Simulation summary

Task: estimate the hybrid DFT (HSE06) result for Ag₄BNi₂Ti₂ (I4/mmm) (cell parameters taken from Ti₂Rh₄Ni₂B).
Answer: average DOS within approximately ±0.2 eV of the Fermi level 0.336 states/eV per atom, spin polarization near E_F 24.96 % and maximum site-projected spin moment 1.369 Bohr magnetons

Task: estimate the SevenNet-0 (machine-learned potential) result for Cu₂ScSi₂ (I4/mmm).
Answer: formation enthalpy -0.52 eV per atom

Task: estimate the HSE06+BSE result for t-HfO₂.
Answer: refractive index n at 589 nm with electron-hole interaction 2.259
Experimentally, HfO2 (phase not stated) has a refractive index of 1.95 (infrared).

Task: estimate the GFN1-xTB (tight binding) result for C₄Ge₂Si₅Sn (P3m1) (remark: without LO-TO splitting).
Answer: ω_max(Γ) 800 cm-1

Q: What does OFR2 give for Al₂ScSi (I4̄m2)?
A: The formation enthalpy is -0.38 eV per atom.

Task: estimate the DFT (r2SCAN) result for As₂In₃Sb (I4̄m2).
Answer: formation enthalpy -0.32 eV per atom

Q: What does SG4 give for OZr₃ (R3̄c) (cell parameters taken from Zr₃N)?
A: The average DOS within approximately ±0.2 eV of the Fermi level is 0.433 states/eV per atom.

Task: estimate the DFT (r2SCAN) result for GaIO₆Ra (P312).
Answer: volume per atom 15.5 Å³ per atom

Task: estimate the SOGGA result for Ba₃NiO₄ (R3̄c).
Answer: total magnetic moment per atom 0.25 μB/atom

Task: estimate the DFT (LDA) result for CuPtSb₂ (P3̄m1).
Answer: volume per atom 19.4 Å³ per atom

Task: estimate the DFT-PBEsol result for Ca2CuZn3 (R-3m).
Answer: electron-phonon resistivity at 300 K 15.3 uOhm cm

Q: What does HISS give for Al₇Zn₂ (P3̄1m) (remark: doubtful)?
A: The average DOS within approximately ±0.2 eV of the Fermi level is 0.296 states/eV per atom.

Task: estimate the DFT-PBEsol result for CoMg₃Mn₆O₁₆ (P3m1) (remark: not the ground state).
Answer: polycrystalline P-wave velocity 7.435 km s⁻¹, speed of sound (shear waves, polycrystal) 3.900 km s⁻¹ and Debye temperature from elastic constants 601.8 K

Task: estimate the PET-OMat-S (machine-learned potential) result for GaMoNbSc (P4mm).
Answer: volume per atom 17.8 Å³ per atom

Q: What does r²SCAN-L give for Zr3In (Pmmm)?
A: The volume per atom is 22.7 Å³ per atom.
As measured, Zr3In (Pm-3m) has a volume of 22.18 Å³/atom (diffraction).

Task: estimate the DFT-PBEsol result for MnHfCl6 (R-3).
Answer: total magnetic moment per atom 0.62 μB/atom

Q: What does DFT-PBEsol give for AuNi₄ (C2/m) (cell parameters taken from Pt₄Au)?
A: The total magnetic moment per atom is 0.57 μB/atom.

Q: What does DFT (r2SCAN) give for HfSc₂Te₄ (Cmmm) (under biaxial strain of +2% in the (001) plane) (remark: without LO-TO splitting)?
A: The ω_max(Γ) is 210 cm-1.

Q: What does DFT (r2SCAN) give for Ga2SeTe2 (Cc) (-1.5% biaxial strain in the (010) plane)?
A: The volume per atom is 29.7 Å³ per atom.

Task: estimate the TASK result for B₄N₃P (Pm).
Answer: electron band mass 0.41 mₑ

Task: estimate the BEEF-vdW result for HfZrMoNi (P4mm).
Answer: average DOS within approximately ±0.4 eV of the Fermi level 0.880 states/eV per atom

Q: What does DFT-PBEsol give for NbVW2 (F-43m)?
A: The average DOS within approximately ±0.2 eV of the Fermi level is 0.765 states/eV per atom, the mean Fermi velocity ⟨v_F⟩ is 6.050 10⁵ m/s, the polycrystalline shear modulus in the Voigt-Reuss-Hill approximation is 74.35 GPa, the polycrystalline Young's modulus (Hill) is 203.2 GPa, the elastic modulus C11 is 397.1 GPa and the elastic modulus C12 is 181.6 GPa.

Q: What does HSEsol give for Al₄AuRu₃ (Pmmm)?
A: The average DOS within approximately ±0.2 eV of the Fermi level is 0.156 states/eV per atom.

Task: estimate the MACE-MPA-0 (machine-learned potential) result for Au₄Ti (I4/m) (under uniaxial strain of +1.5% in the [100] direction, other dimensions fixed) (remark: without LO-TO splitting).
Answer: ω_max(Γ) 172 cm-1

Task: estimate the MS1 result for ordered In₀.₅Al₀.₅S (Cm).
Answer: directionally averaged hole effective mass (harmonic mean) 0.404 mₑ

Task: estimate the PET-MAD-S 1.6 (machine-learned potential) result for Al₂NP (Pmn2₁) (external pressure of 12 GPa).
Answer: volume per atom 13.4 Å³ per atom

Q: What does SCAN+rVV10 give for SnWS4 (Cm)?
A: The average DOS within approximately ±0.2 eV of the Fermi level is 0.267 states/eV per atom.

Q: What does mBEEF give for Cl₄CuLi₃ (I4̄2m)?
A: The volume per atom is 19.9 Å³ per atom.

Task: estimate the DFT (r2SCAN) result for Ca₆FNPb₂ (Fm3̄m).
Answer: directionally averaged hole effective mass (harmonic mean) 0.092 mₑ

Task: estimate the PET-OMAD-S (machine-learned potential) result for Ba2Sc2AsP (Imma).
Answer: lowest Γ-point phonon frequency excluding acoustic modes (imaginary reported as negative) 48.63 cm-1

Q: What does DFT-PBEsol give for CaGa₂PdSn (I4mm) (cell parameters taken from CaPdGa₂Ge) (remark: without LO-TO splitting)?
A: The ω_max(Γ) is 245 cm-1.

Task: estimate the DFT (LDA) result for SrCa2O3 (P-3m1).
Answer: Debye temperature from elastic constants 580.4 K